Simulation summary

r²SCAN gives a Pd_Au center in ZrAuCu [P-6m2] (11.1% Pd-doped) a cell length a of 4.464 angstrom, a c-axis lattice parameter of 2.930 angstrom, an average nearest-neighbor distance at the 11-coordinate dopant site of 2.833 angstrom and a volume change per atom of -0.517 %.
r²SCAN predicts that ZrNbZn6 [P4/mmm] has a cell length a of 3.970 angstrom and a c-axis lattice parameter of 7.930 angstrom.
r²SCAN gives LaZn4Ga2 [P2/m] a cell length a of 4.235 angstrom, a unit cell dimension b of 4.205 angstrom, a c-axis lattice parameter of 7.373 angstrom, a mass per unit volume of 7.125 g/cm^3, an average nearest-neighbor distance of 2.638 angstrom and a mean nearest-neighbour (NN) distance of lanthanum for a coordination number of 16 of 3.328 angstrom.
HSE06 gives CuCdAlS3 [Cm] a cell length a of 12.87 angstrom, a unit cell dimension b of 3.850 angstrom, a c-axis lattice parameter of 5.559 angstrom, a mass per unit volume of 3.991 g/cm^3, an average nearest-neighbor distance of 2.304 angstrom and a conventional unit cell angle β of 115.4 °.
r²SCAN predicts that a Bi_P center in Rh3P2 [C222] (substitution level 1/12) has a cell length a of 4.880 angstrom, a unit cell dimension b of 4.698 angstrom, a c-axis lattice parameter of 6.264 angstrom, an average nearest-neighbor distance at the 7-coordinate dopant site of 2.725 angstrom and a volume change per atom of 3.360 %.
r²SCAN gives Sc3SnCN [P-3m1] a cell length a of 3.296 angstrom and a c-axis lattice parameter of 20.25 angstrom.
HSE06 predicts that Y substituting for Lu (site 3 of 4) in Sr3Lu4O9 [R3] (1 in 8) has a cell length a of 5.878 angstrom, a c-axis lattice parameter of 24.83 angstrom, an average nearest-neighbor distance at the 6-coordinate dopant site of 2.313 angstrom and a volume change per atom of 0.462 %.
GGA-PBEsol predicts that Te substituting for Zr in ZrO2 [P42/nmc] (1 in 8) has a cell length a of 3.611 angstrom, a c-axis lattice parameter of 5.214 angstrom, an average nearest-neighbor distance at the 4-coordinate dopant site of 2.090 angstrom and a volume change per atom of 2.197 %.
GGA-PBEsol predicts that CoB [I4_1/amd] has a cell length a of 2.916 angstrom and a c-axis lattice parameter of 14.30 angstrom.
r²SCAN gives CoNiAl [I4_1md] a cell length a of 3.519 angstrom and a c-axis lattice parameter of 22.37 angstrom.
GGA-PBEsol gives a Bi_Sb center (8-fold site) in Ce3TiSb5 [P6_3/mcm] (substitution level 1/20) a cell length a of 9.205 angstrom, a c-axis lattice parameter of 6.149 angstrom, an average nearest-neighbor distance at the 8-coordinate dopant site of 3.241 angstrom and a volume change per atom of 0.478 %.
r²SCAN predicts that Cu3AlS4 [I-42m] has a cell length a of 5.212 angstrom and a c-axis lattice parameter of 10.54 angstrom.
GGA-PBEsol predicts that Ag2FeSnSe4 [Pmn2_1] (remark: not the ground state) has a cell length a of 8.153 angstrom, a unit cell dimension b of 7.245 angstrom, a c-axis lattice parameter of 6.860 angstrom, a mass per unit volume of 5.788 g/cm^3, an average nearest-neighbor distance of 2.451 angstrom and a mean nearest-neighbour (NN) distance of selenium for a coordination number of 4 of 2.550 angstrom.
HSE06 predicts that an O_F center in sellaite (MgF2) (12.5% O-doped) has a cell length a of 4.677 angstrom, a c-axis lattice parameter of 3.063 angstrom, an average nearest-neighbor distance at the 3-coordinate dopant site of 2.049 angstrom and a volume change per atom of 1.800 %.
r²SCAN gives an O_F center in KFeF3 [Pm-3m] (8.33% O-doped) a cell length a of 4.076 angstrom, an average nearest-neighbor distance at the 2-coordinate dopant site of 1.870 angstrom and a volume change per atom of -1.069 %.
r²SCAN predicts that an Al_Fe center (site 2 of 4) in Fe13Ge3 [Pm-3m] (substitution level 1/26) has a cell length a of 5.763 angstrom, an average nearest-neighbor distance at the 8-coordinate dopant site of 2.515 angstrom and a volume change per atom of -0.144 %.
r²SCAN predicts that a Cl_S center (2-fold site) in InAlS2 [C2/m] (substitution level 1/16) has a cell length a of 10.51 angstrom, a unit cell dimension b of 5.881 angstrom, a c-axis lattice parameter of 6.712 angstrom, an average nearest-neighbor distance at the 2-coordinate dopant site of 2.306 angstrom and a volume change per atom of 1.453 %.
r²SCAN gives PtSnTe [Pca2_1] a cell length a of 6.543 angstrom, a unit cell dimension b of 6.568 angstrom and a c-axis lattice parameter of 6.527 angstrom.
GGA-PBEsol gives GdAgSi [P-62m] a cell length a of 6.982 angstrom, a c-axis lattice parameter of 4.191 angstrom, a mass per unit volume of 8.256 g/cm^3, an average nearest-neighbor distance of 2.763 angstrom and a minimum interatomic distance of 2.675 angstrom.
HSE06 gives a S_O center (next to 2 Al and 2 Mg) in CaTi2O4-type MgAl2O4 (substitution level 1/40) a cell length a of 2.782 angstrom, a unit cell dimension b of 9.209 angstrom, a c-axis lattice parameter of 9.508 angstrom, an average nearest-neighbor distance at the 4-coordinate dopant site of 2.197 angstrom and a volume change per atom of 2.517 %.
r²SCAN gives a Br_Te center (next to 4 Hg) in CdHg4Te5 [I-4] (6.67% Br-doped) a cell length a of 10.41 angstrom, a c-axis lattice parameter of 6.607 angstrom, an average nearest-neighbor distance at the 4-coordinate dopant site of 3.082 angstrom and a volume change per atom of 0.969 %.
r²SCAN gives zincblende CdS a cell length a of 5.887 angstrom. Measurements on it find a = 5.82 Å (zincblende, synthetic).
HSE06 predicts that NaHgF3 [R3c] has a cell length a of 5.861 angstrom, a c-axis lattice parameter of 15.32 angstrom, a mass per unit volume of 6.135 g/cm^3, an average nearest-neighbor distance of 2.261 angstrom and a minimum interatomic distance of 2.256 angstrom.
r²SCAN gives CaRh2Ge2 [P4/nmm] a cell length a of 4.220 angstrom, a c-axis lattice parameter of 10.01 angstrom, a mass per unit volume of 7.292 g/cm^3, an average nearest-neighbor distance of 2.609 angstrom and a minimum interatomic distance of 2.448 angstrom.
r²SCAN predicts that Cl substituting for O (3-fold site) in InMn2GaO6 [R3] (1 in 24) has a cell length a of 5.183 angstrom, a c-axis lattice parameter of 14.19 angstrom, an average nearest-neighbor distance at the 3-coordinate dopant site of 2.332 angstrom and a volume change per atom of 3.794 %.
GGA-PBEsol predicts that MoO3 [P1] has a cell length a of 5.343 angstrom, a unit cell dimension b of 5.357 angstrom and a c-axis lattice parameter of 7.779 angstrom.
r²SCAN gives a Bi_Se center in FrLiHgSe2 [I-4m2] (substitution level 1/10) a cell length a of 4.461 angstrom, a c-axis lattice parameter of 15.29 angstrom, an average nearest-neighbor distance at the 4-coordinate dopant site of 3.005 angstrom and a volume change per atom of 2.689 %.
r²SCAN gives Bi substituting for Te in Cs2Mn3Te4 [Ibam] (1 in 16) (remark: not the ground state) a cell length a of 6.625 angstrom, a unit cell dimension b of 13.03 angstrom, a c-axis lattice parameter of 15.55 angstrom, an average nearest-neighbor distance at the 3-coordinate dopant site of 2.815 angstrom and a volume change per atom of -0.158 %.
r2SCAN+rVV10 predicts that orthorhombic PbO has a cell length a of 5.922 angstrom, a unit cell dimension b of 5.503 angstrom, a c-axis lattice parameter of 4.721 angstrom, a mass per unit volume of 9.636 g/cm^3, an average nearest-neighbor distance of 2.233 angstrom and a mean nearest-neighbour (NN) distance of lead for a coordination number of 4 of 2.359 angstrom. Experimentally, it has a = 5.489, b = 5.891, c = 4.775 Å (diffraction, on the paper's own axes) and a density of 9.641 g/cm³ (massicot, 300 K, X-ray cell volume).
r²SCAN gives a Hf_V center in tetragonal zircon BiVO4 (12.5% Hf-doped) a cell length a of 7.308 angstrom, a c-axis lattice parameter of 6.492 angstrom, an average nearest-neighbor distance at the 4-coordinate dopant site of 1.937 angstrom and a volume change per atom of 0.921 %.
GGA-PBEsol gives SrOs2O6 [P-31m] a cell length a of 5.314 angstrom, a c-axis lattice parameter of 5.106 angstrom, a mass per unit volume of 7.501 g/cm^3 and an average nearest-neighbor distance of 2.017 angstrom.
r²SCAN predicts that an As_Te center in Rb5NaO2Te [P4/mmm] (substitution level 1/4) has a cell length a of 5.568 angstrom, a c-axis lattice parameter of 10.31 angstrom, an average nearest-neighbor distance at the 12-coordinate dopant site of 3.761 angstrom and a volume change per atom of -0.517 %.